TmAu (Pm-3m): calculated and measured properties

Volume. Calculations give 22.41 Å³/atom with PET-OMat-S (machine-learned potential), 22.73 Å³/atom with PBE+D3+U and 23.52 Å³/atom with DFT-PBE. Measurements give 21.80 Å³/atom (diffraction) and 21.73 Å³/atom (diffraction).

Lattice constant a. Calculations give 3.61 Å with DFT-PBE. Measurements give 3.516 Å (CsCl type, 298 K) and 3.52 Å (diffraction).